Computed values

Crystal	Space group	Case	Theory	Remark	Result	measured
cubic NaCaIrH6	#216	-	MACE-MPA-0 (machine-learned potential)	-	softest optical mode frequency at q = 0 (negative if unstable) 140.5 cm⁻¹	-
Mo2IrRh	P4/mmm	+0.8% biaxial strain in the (001) plane	r²SCAN	-	out-of-plane strain normal to (001) -0.613 %	-
orthorhombic HgZn2SeTe2	#44	-	DD-RSH-CAM	-	calculated Eg^dir 1.490 eV	-
hexagonal LiVI3	#194	-	B3LYP	not the ground state	calculated energy band gap 3.02 eV	-
trigonal Sc2O2Te	#164	-	r²SCAN	-	average volume per atom 15.9 Å³ per atom	-
rhombohedral CdGaBiSe	#160	-	AM05	-	electronic density of states near the Fermi level (within about 0.2 eV) 0.036 states/eV per atom	-
trigonal HfZr2S5Se	#156	-	LDA	-	average volume per atom 21.3 Å³ per atom	-
GaAl2P2N	Imm2	-	PBEsol	doubtful	εs 13.6	-
orthorhombic PbCdSn2Te4	#47	-	LDA	-	average volume per atom 29.8 Å³ per atom	-
rhombohedral CO2 (carbon dioxide)	#166	at 1.5 GPa	PBEsol+D3(BJ)	-	average volume per atom 11.9 Å³ per atom	CO2 (Pa-3) at ambient pressure: volume 14.82 Å³/atom (150 K, diffraction)
orthorhombic NbCu	#63	-	PBEsol	doubtful	average Fermi velocity 4.146 10⁵ m/s	-
orthorhombic SrNiSiGe2	#42	-	HSE06	-	electronic density of states near the Fermi level (within about 0.4 eV) 0.272 states/eV per atom; ΔE_mix vs. I4mm SrNiSi3 and I4mm SrNiGe3 14.40 meV atom⁻¹	-
Pb3GeSi10	R3m	-	MACE-MPA-0 (machine-learned potential)	-	formation energy from the elements 0.24 eV atom⁻¹	-
trigonal Sn2GeS2Se4	#156	-	PET-OMAD-S+D3(BJ) (machine-learned potential)	doubtful: it relaxed to a cell whose proportions differ from the given one's by over 8%	softest optical mode frequency at q = 0 (negative if unstable) 29.46 cm⁻¹	-
Co4NiPtGa6	I4/mmm	-	r2SCAN+rVV10	-	formation energy from the elements -0.28 eV atom⁻¹	-
cubic Ir2CuSn	#225	-	r²SCAN	-	calculated density 15.84 g/cc; average nearest-neighbour interatomic distance 2.682 angstrom; a-axis length 6.194 angstrom; average of the 8 shortest interatomic distances from the Sn site 2.682 angstrom	-
wurtzite CdO	P63mc	-	SevenNet-0 (machine-learned potential)	without LO-TO splitting	top zone-centre optical mode 419 cm⁻¹	CdO (rocksalt, Fm-3m): highest zone-centre phonon 262 cm⁻¹ (infrared measurements)
rhombohedral BaLa2SnO6	#146	+1.5% uniaxial strain along [0001]	TASK	-	calculated energy band gap 5.03 eV	-
rhombohedral Mg2Pb3	#166	+3.6% shear strain between [0001] and [11-20]	HSE06	without LO-TO splitting	top zone-centre optical mode 205 cm⁻¹	-
Pt2NiGa	P4/mmm	+6.75% shear strain between [001] and [100]	LDA	-	calculated energy band gap 0.00 eV	-
Ga2Al3As4Sb	R3m	-	HSE06	-	calculated Eg^dir 1.023 eV	-
cubic Mg3SnO	#221	-	rMS-RPBEl	-	average volume per atom 17.0 Å³ per atom	-
orthorhombic VMoP2	#25	1 + 1 superlattice	PBEsol	-	formation energy from the elements -0.85 eV atom⁻¹	-
ilmenite nickel titanium trioxide	-	+4.5% uniaxial strain along [1-100], other dimensions held	PBEsol+DMFT	not the ground state	long-time d-shell moment in the paramagnet (maximum over sites) 1.872 μ_B; maximum short-time (τ = 0) d-shell moment 1.910 μ_B	-
trigonal FrAg3S2	#164	-	r²SCAN	-	electron band mass 0.50 m₀	-
trigonal GaSi2HS	#156	-	r2SCAN+rVV10	-	formation energy from the elements -0.28 eV atom⁻¹	-
hexagonal YPdIn	#189	-	PBEsol	-	electronic density of states near the Fermi level (within about 0.4 eV) 0.611 states/eV per atom; highest phonon frequency at q = 0 for the cell used in the calculation 175.1 cm⁻¹	-
orthorhombic Mo3Cu	#65	on the lattice of V3Cu	LDA	-	electronic density of states near the Fermi level (within about 0.2 eV) 0.525 states/eV per atom; average Fermi velocity 7.476 10⁵ m/s	-
orthorhombic Ta2NiSi2	#71	-	r2SCAN+rVV10	-	formation energy from the elements -0.71 eV atom⁻¹	-
orthorhombic TiPt4Al	#65	-	PBEsol	without LO-TO splitting	top zone-centre optical mode 361 cm⁻¹	-
AgGa5Te8	P-42m	-	PBEsol	-	softest optical mode frequency at q = 0 (negative if unstable) 32.56 cm⁻¹; lattice thermal conductivity at 300 K, averaged over x, y and z 2.448 W/mK; κph(300 K) perpendicular to the c axis 2.979 W/mK	AgGa5Te8 (I41/a): thermal conductivity 0.54 W/(m K) (polycrystal, 295 K, laser flash)
tetragonal AgCuIn2Te4	#82	at 1 GPa	r²SCAN	without LO-TO splitting	top zone-centre optical mode 176 cm⁻¹	-